r2SCAN predicts that KGeOsO5 in C2/c has a volume of 13.1 Å³/atom.
PBEsol gives magnesium beryllium aluminum nitride (MgBe2Al2N4) in #164 a volume of 8.9 Å³/atom.
r2SCAN predicts that A15 IrTi3 has a volume of 15.7 Å³/atom. In experiments on it, the volume is 15.64 Å³/atom (diffraction).
r2SCAN+rVV10 gives YC6Te in #156 a volume of 14.8 Å³/atom.